Calculated properties

According to GGA-PBEsol, Ti2S3O (Amm2) has a formation enthalpy of -1.68 eV/atom.
According to r²SCAN, Pb₃CdSn₂TeSe₅ (Cmmm, orthorhombic) (remark: doubtful: it includes the strain energy of another functional's geometry) has a formation enthalpy of -0.54 eV/atom.
According to vdW-DF-cx, the (110) surface plane of thorite (ThSiO₄) (12.6 Å film) has an electron affinity χ of 2.92 eV.
At the rev-vdW-DF2 level, an atomically thin sheet of CuSnO₂ (P4mm, tetragonal) (2 layers) shows a cleaving energy of 0.27 J m⁻².
At the PET-MAD-S 1.6+D3(BJ) (machine-learned potential) level, Ag₂MgGeTe₄ (Ama2, orthorhombic) shows a compression modulus of 44 GPa.
According to GGA-PBEsol, In₃Al₂P₅ (I-4m2, tetragonal) has a compression modulus of 75 GPa.
According to PBE+D3(BJ), WMoTe4 (Pmn21) has a formation enthalpy of -0.18 eV/atom.
According to GGA-PBE, a Ge-on-Al substitution (Ge_Al) (next to 8 Al, 1 Ti and 3 W) in TiWAl₆ (C2/m, monoclinic) (1 in 18) has an a-axis lattice constant of 9.270 Å, a unit cell dimension b of 3.823 Å, a c-axis length of 7.663 Å, a doped-site bond distance d_avg, averaged over the 12 nearest neighbours of 2.815 Å and a relative change in mean atomic volume of 0.097 %.
According to GGA-PBEsol, orthorhombic GdScO₃ has an a-axis lattice constant of 5.716 Å, a unit cell dimension b of 7.900 Å, a c-axis length of 5.446 Å, a density of 6.758 g/cm3, a mean nearest-neighbor separation of 2.115 Å and a shortest nearest-neighbor distance of 2.074 Å. In the lab, GdScO3 (Pnma) shows a = 5.745, b = 7.931, c = 5.481 Å (orthorhombic perovskite, Pnma setting, powder X-ray diffraction, on the paper's own axes) and a density of 6.638 g/cm³ (perovskite, from unit-cell volume).
According to GGA-PBEsol, a neutral vacancy on the Sr sublattice (V_Sr) in BaSrZrGeO₆ (F-43m, cubic) (40-atom cell, from the pure elements) has a formation energy E_f of 8.57 eV.
At the MACE-MPA-0 (machine-learned potential) level, the (001) surface plane of IrCoGeSi (P2₁, monoclinic) (14.3 Å film) shows a surface energy σ of 1.79 J m⁻².
At the GGA-PBEsol level, the (11-20) surface plane of FePt (R-3m, rhombohedral) (5.4 Å film) shows a surface energy σ of 2.26 J m⁻².
According to SevenNet-0 (machine-learned potential), Ba₂SrCaZr₄O₁₂ (I4/mmm, tetragonal) (remark: doubtful: the cell and its end members may not have kept one structure) has a ΔE_mix vs. P4/mmm BaSrZr₂O₆ and P4/mmm BaCaZr₂O₆ of 0.293 meV atom⁻¹.
At the GGA-PBE level, the (010) surface plane of HfZrO₄ (P2₁/m, monoclinic) (5.4 Å film) shows an E_vac − E_VBM of 5.88 eV.
According to SCAN, YAl₃N₄ (Cm, monoclinic) (remark: doubtful: it includes the strain energy of another functional's geometry) has a formation enthalpy of -1.51 eV/atom.
At the GGA-PBEsol level, the (100) surface plane of SrSnP (P4/nmm, tetragonal) (6.5 Å film) shows a density of states within about 0.2 eV of the Fermi energy of 0.254 states/eV per atom.